SnMg₂SiN₄ [#82], -1.5% biaxial strain parallel to (001)
functional: DFT (r2SCAN)
lowest zone-center optical phonon frequency (negative if imaginary): 230.7 cm-1
⟨ε∞⟩: 4.791
long-wavelength index of refraction (isotropic average): 2.189
ne − no: 0.085

Sn₃Ba₈GeP₈ [#1], -0.8% biaxial strain parallel to (001)
functional: DFT-PBEsol
hole eff. mass (directional harmonic avg.): 0.520 m_e
strain energy: 1.051 meV per atom
mean in-plane stress σ∥ (positive = tensile): -0.655 GPa

C₁₃H₁₁Br₂N₂Sb [#8]
functional: DD-r2SCANH
calculated minimum vertical band gap: 4.260 eV

In₂S₂Te [#160], -0.75% uniaxial deformation along [0001]
functional: rev-vdW-DF2
N(E) within ~0.2 eV of EF: 0.281 states/eV per atom
strain energy: 0.186 meV per atom
uniaxial stress (tension positive): -0.238 GPa

Hf₂C₃ [#63], lattice fixed to that of Hf₂B₃
functional: DFT (LDA)
N(E) within ~0.2 eV of EF: 0.272 states/eV per atom

Al₂CuInO₄ [#187], -1.5% uniaxial deformation along [112̄0]
functional: PET-MAD-S 1.6 (machine-learned potential)
atomic volume: 10.8 Å3/atom

α-Ti₃C₂Si, pressure: 3 GPa
functional: DFT (r2SCAN)
a-axis length: 3.052 angstrom
unit cell dimension c: 17.60 angstrom
crystallographic density Dx: 4.579 g/cm3
average nearest-neighbour interatomic distance: 2.196 angstrom
smallest first-neighbour distance of silicon: 2.679 angstrom
longest center-to-vertex distance in the Si coordination polyhedron: 2.679 angstrom
expt.: Ti3C2Si (P63/mmc) at ambient pressure: a = 3.067 Å, density = 4.52 g/cm³ (theoretical (X-ray) density)

CoTa₅Si₂ [#115]
functional: DFT (r2SCAN)
elastic stiffness coefficient c33: 454.1 GPa
elastic stiffness coefficient c44: 49.40 GPa
Poisson's ratio (Voigt–Reuss–Hill average): 0.322
longitudinal sound speed in the polycrystalline material: 4.912 km/s
polycrystalline transverse sound velocity: 2.516 km/s
Debye temperature (elastic): 335.8 K

β′-molybdic anhydride
functional: SOGGA11
calculated VBM–CBM gap: 1.51 eV
expt.: MoO3 (Pnma): optical gap = 3.05 eV (direct edge, optical spectra)

ZnHg₂MgTe₄ [#25], -3% uniaxial deformation along [001]
functional: DFT-PBEsol
hole eff. mass (directional harmonic avg.): 0.093 m_e
strain energy: 2.221 meV per atom
uniaxial stress (tension positive): -0.693 GPa

CdAl2O4 [P-42m], on the lattice of CdGa2O4
functional: DFT (r2SCAN)
elastic stiffness coefficient c33: 147.8 GPa
elastic stiffness coefficient c44: 41.42 GPa
Poisson's ratio (Voigt–Reuss–Hill average): 0.277
longitudinal sound speed in the polycrystalline material: 6.206 km/s
polycrystalline transverse sound velocity: 3.446 km/s
Debye temperature (elastic): 471.9 K

Cu₂Pd₆B [#225], +3% biaxial strain in (001), no Poisson relaxation
functional: MACE-MPA-0 (machine-learned potential)
strain energy: 21.94 meV per atom
mean in-plane stress σ∥ (positive = tensile): 7.658 GPa

Sn₃Ag₄Se₈ [#166], -1.6% biaxial strain parallel to (112̄0)
functional: DFT (r2SCAN)
a-axis length: 7.894 angstrom
unit cell dimension c: 20.18 angstrom
crystallographic density Dx: 6.388 g/cm3
average nearest-neighbour interatomic distance: 2.656 angstrom
smallest first-neighbour distance of tin: 2.710 angstrom
longest center-to-vertex distance in the Sn coordination polyhedron: 2.762 angstrom

MoW₂Se₃STe₂ [#1], ordered, space group P1, 38% unlike pairs
functional: rev-vdW-DF2
heat of formation: -0.48 eV atom⁻¹

Al₂Ga₂In₂SbN₅ [#5]
functional: PET-MAD-S 1.6 (machine-learned potential)
atomic volume: 14.6 Å3/atom

Mg₃Au₂Y₃ [#189]
functional: PET-OMat-S (machine-learned potential)
atomic volume: 25.0 Å3/atom

NaCl3 [R-3m], +0.5% uniaxial strain along [1-100]
functional: MS1
remark: doubtful: the cells may differ in a second way, such as a distortion that only some of them made, so their differences needn't come from the stated change
atomic volume: 29.6 Å3/atom

Co2SSe2 [R-3m]
functional: PBEsol+DMFT
calculated VBM–CBM gap: 0.00 eV

Co₂Ca₂O₅ [#123]
functional: DFT (r2SCAN)
remark: not the ground state; doubtful
unit cell dimension c: 7.345 angstrom

Ti₂N₂O [#164]
functional: TM
heat of formation: -1.80 eV atom⁻¹

magnesium monosulfide (MgS) [#216]
functional: DFT-PBEsol
⟨ε∞⟩: 4.119
long-wavelength index of refraction (isotropic average): 2.029
ne − no: 0.000
expt.: MgS (halite type, Fm-3m): refractive index = 2.272 (at 589 nm); MgS (rock-salt, Fm-3m): electronic permittivity = 5.11

NaB₆C [#38], +2% biaxial strain parallel to (001)
functional: DFT (r2SCAN)
remark: doubtful
hole eff. mass (directional harmonic avg.): 0.564 m_e

barium metastannate (BaSnO₃) [#148]
functional: HSE12s
calculated minimum vertical band gap: 5.047 eV
expt.: BaSnO3 (cubic perovskite, Pm-3m): smallest direct gap = 3.57 eV (single crystal, 300 K, STEM-EELS)

MgAu₄Ca₅ [#123], -2.4% uniaxial deformation along [001]
functional: hybrid DFT (HSE06)
remark: doubtful
N(E) within ~0.2 eV of EF: 0.469 states/eV per atom